orthorhombic germanium monosulfide in Pnma
functional: rev-vdW-DF2
D_calc: 4.176 g/cm³
average nearest-neighbor distance: 2.461 Å
a: 10.56 Å
unit cell dimension b: 3.685 Å
lattice constant c: 4.277 Å
mean interatomic distance between sulfur and its 3 nearest neighbouring atoms: 2.465 Å
experiment: density = 4.24 g/cm³ (orthorhombic, single crystal, calculated from X-ray cell), a = 10.47, b = 3.64, c = 4.3 Å (295 K, on the paper's own axes)

monoclinic wolframite scandium niobate
functional: PBEsol
D_calc: 4.844 g/cm³
average nearest-neighbor distance: 1.940 Å
a: 4.812 Å
unit cell dimension b: 5.667 Å
lattice constant c: 5.076 Å
angle β between the conventional lattice vectors a and c: 91.15 degrees

Pd2Pt4Ge3 in Amm2
functional: r²SCAN
D_calc: 14.51 g/cm³
average nearest-neighbor distance: 2.506 Å
a: 3.656 Å
unit cell dimension b: 11.38 Å
lattice constant c: 6.663 Å
mean interatomic distance between platinum and its 10 nearest neighbouring atoms: 2.768 Å

ScBiO2Se in Cmcm
functional: PBEsol
D_calc: 7.290 g/cm³
average nearest-neighbor distance: 2.321 Å
a: 5.338 Å
unit cell dimension b: 11.79 Å
lattice constant c: 5.283 Å
mean interatomic distance between bismuth and its 4 nearest neighbouring atoms: 2.329 Å

CuAgCd in Cmcm
functional: PBE
D_calc: 9.026 g/cm³
average nearest-neighbor distance: 2.705 Å
a: 5.593 Å
unit cell dimension b: 9.086 Å
lattice constant c: 8.220 Å
mean interatomic distance between copper and its 6 nearest neighbouring atoms: 2.610 Å

MnFe2O4 (manganese ferrite) in Fd-3m
functional: PBEsol
D_calc: 5.692 g/cm³
average nearest-neighbor distance: 1.935 Å
a: 8.135 Å
mean interatomic distance between manganese and its 4 nearest neighbouring atoms: 1.943 Å
experiment: density = 5 g/cm³ (spinel, X-ray density), a = 8.499 Å (jacobsite, spinel, 298 K, X-ray diffraction)

SnSi4GeC4 in Cm
functional: PBE
D_calc: 4.378 g/cm³
average nearest-neighbor distance: 1.977 Å
a: 17.54 Å
unit cell dimension b: 3.271 Å
lattice constant c: 4.827 Å
angle β between the conventional lattice vectors a and c: 105.4 degrees

SbTaO4 in Pc
functional: PBEsol
D_calc: 7.729 g/cm³
average nearest-neighbor distance: 1.982 Å
a: 5.235 Å
unit cell dimension b: 5.561 Å
angle β between the conventional lattice vectors a and c: 98.01 degrees
experiment: SbTaO4 (stibiotantalite, Pna21): density = 7.5 g/cm³

Na2TaNbO6 in Fm-3m
functional: PBEsol
D_calc: 5.620 g/cm³
average nearest-neighbor distance: 2.135 Å
a: 7.892 Å
mean interatomic distance between sodium and its 12 nearest neighbouring atoms: 2.790 Å

InGaAl2O6 in Cm
functional: PBEsol
D_calc: 5.123 g/cm³
average nearest-neighbor distance: 1.850 Å
a: 12.32 Å
unit cell dimension b: 3.069 Å
lattice constant c: 5.894 Å
angle β between the conventional lattice vectors a and c: 103.3 degrees

La2AlGaO6 in R-3
functional: PBE
D_calc: 6.700 g/cm³
average nearest-neighbor distance: 2.035 Å
a: 5.505 Å
lattice constant c: 13.33 Å
mean interatomic distance between gallium and its 6 nearest neighbouring atoms: 2.004 Å
mean interatomic distance between aluminum and its 6 nearest neighbouring atoms: 1.924 Å

TiGeSi2C2Sn2 in P3m1
functional: PBE
D_calc: 4.808 g/cm³
average nearest-neighbor distance: 2.217 Å
a: 3.558 Å
lattice constant c: 13.80 Å
mean interatomic distance between germanium and its 3 nearest neighbouring atoms: 2.401 Å
mean interatomic distance between titanium and its 3 nearest neighbouring atoms: 2.625 Å

ordered Si2.5Ge0.5N4 in I-4
functional: PBE
D_calc: 3.838 g/cm³
average nearest-neighbor distance: 1.758 Å
a: 6.536 Å
lattice constant c: 6.585 Å
mean interatomic distance between germanium and its 4 nearest neighbouring atoms: 1.847 Å
mean interatomic distance between silicon and its 4 nearest neighbouring atoms: 1.759 Å

LiSr3CaGaAs4 in Cm
functional: PBE
D_calc: 4.144 g/cm³
average nearest-neighbor distance: 2.740 Å
a: 16.62 Å
unit cell dimension b: 4.361 Å
lattice constant c: 7.510 Å
angle β between the conventional lattice vectors a and c: 90.19 degrees

SnC3Si8 in C222
functional: PBEsol
D_calc: 3.399 g/cm³
average nearest-neighbor distance: 2.009 Å
a: 4.985 Å
unit cell dimension b: 14.92 Å
lattice constant c: 4.983 Å
mean interatomic distance between tin and its 4 nearest neighbouring atoms: 2.450 Å

ordered Sb4Te1.5Se1.5 in C2/m
functional: PBE
D_calc: 6.054 g/cm³
average nearest-neighbor distance: 2.931 Å
a: 27.86 Å
unit cell dimension b: 4.270 Å
lattice constant c: 7.378 Å
angle β between the conventional lattice vectors a and c: 94.89 degrees

V3MoCo4Si4 in P-43m
functional: PBE
D_calc: 6.120 g/cm³
average nearest-neighbor distance: 2.356 Å
a: 5.451 Å
mean interatomic distance between vanadium and its 4 nearest neighbouring atoms: 2.356 Å
mean interatomic distance between molybdenum and its 4 nearest neighbouring atoms: 2.373 Å

ZrGeSi4N8 in Pm
functional: PBE
D_calc: 3.831 g/cm³
average nearest-neighbor distance: 1.772 Å
a: 7.922 Å
unit cell dimension b: 3.030 Å
lattice constant c: 7.957 Å
angle β between the conventional lattice vectors a and c: 118.2 degrees

Mg6S4TeSe in P3
functional: PBEsol
D_calc: 2.700 g/cm³
average nearest-neighbor distance: 2.478 Å
a: 7.178 Å
lattice constant c: 6.626 Å
mean interatomic distance between selenium and its 4 nearest neighbouring atoms: 2.546 Å
mean interatomic distance between tellurium and its 4 nearest neighbouring atoms: 2.756 Å

ordered AlS0.5Se0.5 in P-6m2
functional: PBE+D3(BJ)
D_calc: 2.981 g/cm³
average nearest-neighbor distance: 2.384 Å
a: 3.640 Å
lattice constant c: 16.02 Å
mean interatomic distance between sulfur and its 3 nearest neighbouring atoms: 2.340 Å

GaAl5Sb3As3 in Pm
functional: PBEsol
D_calc: 4.239 g/cm³
average nearest-neighbor distance: 2.529 Å
a: 7.250 Å
unit cell dimension b: 4.189 Å
lattice constant c: 10.25 Å
angle β between the conventional lattice vectors a and c: 90.02 degrees

SrPbTi2O6 in Fm-3m
functional: PBEsol
D_calc: 6.762 g/cm³
average nearest-neighbor distance: 2.117 Å
a: 7.818 Å
mean interatomic distance between strontium and its 12 nearest neighbouring atoms: 2.764 Å
mean interatomic distance between lead and its 12 nearest neighbouring atoms: 2.764 Å

InAlSe3 in Cc
functional: PBEsol
D_calc: 4.708 g/cm³
average nearest-neighbor distance: 2.413 Å
a: 6.817 Å
unit cell dimension b: 12.06 Å
lattice constant c: 6.744 Å
angle β between the conventional lattice vectors a and c: 105.5 degrees

Cd4Hg2SeSTe4 in C2
functional: r²SCAN
D_calc: 6.255 g/cm³
average nearest-neighbor distance: 2.719 Å
a: 6.412 Å
unit cell dimension b: 19.01 Å
lattice constant c: 6.412 Å
angle β between the conventional lattice vectors a and c: 90.01 degrees

CdTaVO6 in Cm
functional: PBEsol
D_calc: 6.478 g/cm³
average nearest-neighbor distance: 1.851 Å
a: 9.641 Å
unit cell dimension b: 3.689 Å
lattice constant c: 6.993 Å
angle β between the conventional lattice vectors a and c: 114.9 degrees

MgHgCd2Te4 in I-4
functional: PBEsol
D_calc: 5.856 g/cm³
average nearest-neighbor distance: 2.797 Å
a: 6.484 Å
lattice constant c: 12.95 Å
mean interatomic distance between magnesium and its 4 nearest neighbouring atoms: 2.787 Å
mean interatomic distance between mercury and its 4 nearest neighbouring atoms: 2.820 Å

TiGeSi2N4O2 in P1
functional: PBE
D_calc: 3.185 g/cm³
average nearest-neighbor distance: 1.712 Å
a: 5.096 Å
unit cell dimension b: 5.511 Å
lattice constant c: 5.529 Å
mean interatomic distance between germanium and its 4 nearest neighbouring atoms: 1.834 Å

Sc2PdCdZn2 in Amm2
functional: PBEsol
D_calc: 7.003 g/cm³
average nearest-neighbor distance: 2.702 Å
a: 8.652 Å
unit cell dimension b: 5.358 Å
lattice constant c: 8.992 Å
mean interatomic distance between palladium and its 12 nearest neighbouring atoms: 2.872 Å

Sr2HfTiO6 in I4/m
functional: PBE
D_calc: 6.329 g/cm³
average nearest-neighbor distance: 2.123 Å
a: 5.670 Å
lattice constant c: 8.121 Å
mean interatomic distance between titanium and its 6 nearest neighbouring atoms: 1.982 Å
mean interatomic distance between hafnium and its 6 nearest neighbouring atoms: 2.078 Å

ZrNb3N4 in Pm-3m
functional: PBE
D_calc: 7.962 g/cm³
average nearest-neighbor distance: 2.231 Å
a: 4.462 Å
mean interatomic distance between zirconium and its 6 nearest neighbouring atoms: 2.231 Å
mean interatomic distance between niobium and its 6 nearest neighbouring atoms: 2.231 Å

CrVO4-type indium phosphate
functional: PBEsol
D_calc: 4.756 g/cm³
average nearest-neighbor distance: 1.634 Å
a: 5.337 Å
unit cell dimension b: 8.046 Å
lattice constant c: 6.824 Å
mean interatomic distance between phosphorus and its 4 nearest neighbouring atoms: 1.550 Å
experiment: density = 4.9 g/cm³, a = 5.308, c = 6.767 Å (X-ray diffraction, on the paper's own axes)

PbGe3STe2Se in Pm
functional: rev-vdW-DF2
D_calc: 6.195 g/cm³
average nearest-neighbor distance: 2.619 Å
a: 4.396 Å
unit cell dimension b: 4.131 Å
lattice constant c: 11.68 Å
nearest-neighbor distance averaged over Se atoms: 2.537 Å